First-principles data

| Formula | Space group | Case | Theory | Remark | Result | experiment |
|---|---|---|---|---|---|---|
| Ga4InAs5 | I-4m2, no. 119 | - | HSE06 | - | density ρ 5.317 g/cm³; average nearest-neighbor distance 2.484 Å; length of lattice vector a 4.072 Å; unit-cell parameter c 28.94 Å; avg. NN distance at the In site (4 neighbors) 2.606 Å | - |
| Heusler LiAg2In | - | - | r²SCAN | - | density ρ 7.893 g/cm³; average nearest-neighbor distance 2.846 Å; length of lattice vector a 6.573 Å; avg. NN distance at the Li site (8 neighbors) 2.846 Å | a = 6.57 Å (290 K, X-ray powder diffraction) |
| Mg3ZnSe2Te2 | Amm2, no. 38 | - | r²SCAN | - | density ρ 3.978 g/cm³; average nearest-neighbor distance 2.588 Å; length of lattice vector a 4.322 Å; unit-cell parameter b 8.708 Å; unit-cell parameter c 12.23 Å; avg. NN distance at the Mg site (4 neighbors) 2.676 Å | - |
| TaNb3Mo3Pt | Pmmm, no. 47 | - | r²SCAN | - | density ρ 11.74 g/cm³; average nearest-neighbor distance 2.747 Å; length of lattice vector a 3.258 Å; unit-cell parameter b 4.550 Å; unit-cell parameter c 8.995 Å; average bond length from Nb to its 8 closest atoms 2.780 Å | - |
| TaZrSi | Fmmm, no. 69 | - | r²SCAN | - | density ρ 9.557 g/cm³; average nearest-neighbor distance 2.675 Å; length of lattice vector a 5.181 Å; unit-cell parameter b 8.793 Å; unit-cell parameter c 9.161 Å; avg. NN distance at the Zr site (15 neighbors) 3.102 Å | - |
| SrCaCu4Si4 | Cmmm, no. 65 | - | PBEsol | - | density ρ 5.021 g/cm³; average nearest-neighbor distance 2.535 Å; unit-cell parameter b 9.800 Å; average bond length from Sr to its 16 closest atoms 3.163 Å; average bond length from Ca to its 16 closest atoms 3.154 Å | - |
| AcLaTl2Se3S | Pm, no. 6 | - | HSE06 | - | density ρ 6.574 g/cm³; average nearest-neighbor distance 3.065 Å; length of lattice vector a 7.716 Å; unit-cell parameter b 4.450 Å; unit-cell parameter c 8.080 Å; conventional unit cell angle β 108.2 degrees | - |
| TiSi3O8 | Cmmm, no. 65 | - | r²SCAN | - | density ρ 4.262 g/cm³; average nearest-neighbor distance 1.790 Å; length of lattice vector a 6.011 Å; unit-cell parameter b 6.116 Å; unit-cell parameter c 5.514 Å; avg. NN distance at the Ti site (6 neighbors) 1.923 Å | - |
| Ga4NP2Sb | P-4m2, no. 115 | - | r²SCAN | - | density ρ 5.082 g/cm³; average nearest-neighbor distance 2.285 Å; length of lattice vector a 3.827 Å; unit-cell parameter c 10.63 Å; avg. NN distance at the Ga site (4 neighbors) 2.341 Å | - |
| Ca3Sn | Pm-3m | - | r²SCAN | - | density ρ 3.175 g/cm³; average nearest-neighbor distance 3.535 Å; length of lattice vector a 5.000 Å; avg. NN distance at the Sn site (12 neighbors) 3.535 Å | - |
| BaSrPb2Sb2O | Imm2, no. 44 | - | HSE06 | - | density ρ 6.969 g/cm³; average nearest-neighbor distance 2.797 Å; length of lattice vector a 4.842 Å; unit-cell parameter b 5.080 Å; unit-cell parameter c 17.41 Å; avg. NN distance (Sr) 2.464 Å | - |
| CoPtNi2N | P4/mmm, no. 123 | - | PBEsol | not the ground state | density ρ 12.14 g/cm³; average nearest-neighbor distance 2.020 Å; length of lattice vector a 3.789 Å; unit-cell parameter c 3.673 Å; avg. NN distance at the Co site (2 neighbors) 1.836 Å | - |
| half-Heusler ScPdSb | - | +1.5% biaxial strain in the (001) plane | r²SCAN | - | density ρ 6.986 g/cm³; average nearest-neighbor distance 2.763 Å; shortest Sc–neighbor distance in the first coordination shell 2.763 Å; longest center-to-vertex distance in the Sc coordination polyhedron 2.763 Å; out-of-plane strain normal to (001) -1.466 % | - |
| Ba2SrNa | Pmmm, no. 47 | - | PBEsol | - | density ρ 3.084 g/cm³; average nearest-neighbor distance 4.060 Å; length of lattice vector a 4.707 Å; unit-cell parameter b 6.616 Å; unit-cell parameter c 6.660 Å; avg. NN distance at the Na site (8 neighbors) 4.069 Å | - |
| Sc3MoSn2N2 | P3m1, no. 156 | - | r²SCAN | - | density ρ 6.357 g/cm³; average nearest-neighbor distance 2.394 Å; length of lattice vector a 3.261 Å; unit-cell parameter c 14.07 Å; avg. NN distance at the Mo site (3 neighbors) 2.177 Å | - |
| TiWCu2Ge4 | P4mm | - | r²SCAN | - | density ρ 9.227 g/cm³; average nearest-neighbor distance 2.541 Å; length of lattice vector a 3.642 Å; unit-cell parameter c 8.810 Å; avg. NN distance at the W site (12 neighbors) 2.819 Å | - |
| Li4Ge4As3P | R3m, no. 160 | - | r²SCAN | - | density ρ 3.974 g/cm³; average nearest-neighbor distance 2.560 Å; length of lattice vector a 7.398 Å; unit-cell parameter c 15.18 Å; average bond length from P to its 6 closest atoms 2.593 Å; average bond length from As to its 6 closest atoms 2.646 Å | - |
| W2CuPt | Pmmm | - | r²SCAN | - | density ρ 17.86 g/cm³; average nearest-neighbor distance 2.608 Å; length of lattice vector a 2.675 Å; unit-cell parameter b 4.075 Å; unit-cell parameter c 5.343 Å; avg. NN distance at the Cu site (12 neighbors) 2.724 Å | - |
| AuSn | I4/mmm, no. 139 | - | r²SCAN | - | density ρ 11.37 g/cm³; average nearest-neighbor distance 2.842 Å; length of lattice vector a 4.027 Å; unit-cell parameter c 5.685 Å; avg. NN distance at the Sn site (10 neighbors) 3.317 Å | AuSn (NiAs type, P63/mmc): density = 11.6 g/cm³ |
| KNa2SbS2Se2 | Fmm2, no. 42 | - | r²SCAN | - | density ρ 3.267 g/cm³; average nearest-neighbor distance 2.611 Å; length of lattice vector a 9.709 Å; unit-cell parameter b 10.92 Å; unit-cell parameter c 8.222 Å; average bond length from Na to its 6 closest atoms 3.092 Å | - |
| Zr2TaRu6Zn3 | Cmmm, no. 65 | - | r²SCAN | - | density ρ 10.72 g/cm³; average nearest-neighbor distance 2.649 Å; length of lattice vector a 4.498 Å; unit-cell parameter b 13.52 Å; unit-cell parameter c 5.940 Å; first-shell ⟨d⟩ at the Zn site 2.803 Å | - |
| Zn4SnS3Se2 | Imm2, no. 44 | - | PBEsol | - | density ρ 5.793 g/cm³; average nearest-neighbor distance 2.565 Å; length of lattice vector a 3.714 Å; unit-cell parameter b 5.266 Å; unit-cell parameter c 18.59 Å; avg. NN distance at the Zn site (6 neighbors) 2.610 Å | - |
| BaAlAuGa2 | Imm2 | - | r²SCAN | - | density ρ 7.362 g/cm³; average nearest-neighbor distance 2.790 Å; length of lattice vector a 4.448 Å; unit-cell parameter b 4.517 Å; unit-cell parameter c 11.24 Å; avg. NN distance at the Al site (4 neighbors) 2.666 Å | - |
| InY4Zn2Al | R-3m, no. 166 | - | r²SCAN | - | density ρ 5.451 g/cm³; average nearest-neighbor distance 3.082 Å; length of lattice vector a 5.132 Å; unit-cell parameter c 25.17 Å; avg. NN distance at the In site (14 neighbors) 3.376 Å | - |
| Ti4SnC2Se | P-6m2, no. 187 | - | r²SCAN | - | density ρ 6.046 g/cm³; average nearest-neighbor distance 2.311 Å; length of lattice vector a 3.215 Å; unit-cell parameter c 12.68 Å; avg. NN distance at the Ti site (3 neighbors) 2.156 Å | - |
| Ca2MgSi3 | R-3m, no. 166 | - | r²SCAN | - | density ρ 2.626 g/cm³; average nearest-neighbor distance 2.856 Å; length of lattice vector a 5.635 Å; unit-cell parameter c 13.02 Å; avg. NN distance at the Si site (6 neighbors) 2.782 Å | - |
| Fr2CsH3 | I4/mmm, no. 139 | - | r²SCAN | - | density ρ 4.765 g/cm³; average nearest-neighbor distance 3.209 Å; length of lattice vector a 4.573 Å; unit-cell parameter c 19.39 Å; avg. NN distance at the Cs site (6 neighbors) 3.218 Å | - |
| CdMg3ZnSTe4 | Cm, no. 8 | - | HSE06 | - | density ρ 4.279 g/cm³; average nearest-neighbor distance 2.619 Å; length of lattice vector a 23.03 Å; unit-cell parameter b 4.430 Å; unit-cell parameter c 6.265 Å; conventional unit cell angle β 105.6 degrees | - |
| SrW2Si2C | P4/mmm, no. 123 | - | r²SCAN | - | density ρ 8.768 g/cm³; average nearest-neighbor distance 2.357 Å; length of lattice vector a 4.207 Å; unit-cell parameter c 5.602 Å; avg. NN distance at the W site (2 neighbors) 2.103 Å | - |
| Cd4Zn2SSe5 | P3m1 | - | r²SCAN | - | density ρ 5.323 g/cm³; average nearest-neighbor distance 2.532 Å; length of lattice vector a 4.183 Å; unit-cell parameter c 20.73 Å; avg. NN distance at the Zn site (4 neighbors) 2.494 Å | - |
| platinum ditelluride | Fd-3m, no. 227 | - | r²SCAN | - | density ρ 8.419 g/cm³; average nearest-neighbor distance 2.693 Å; length of lattice vector a 11.24 Å; avg. NN distance at the Te site (3 neighbors) 2.693 Å | PtTe2 (moncheite, P-3m1): density = 10.16 g/cm³ |
| CaCuC2 | Amm2, no. 38 | - | r²SCAN | - | density ρ 4.054 g/cm³; average nearest-neighbor distance 1.821 Å; length of lattice vector a 3.735 Å; unit-cell parameter b 4.590 Å; unit-cell parameter c 6.098 Å; avg. NN distance at the Cu site (4 neighbors) 2.018 Å | - |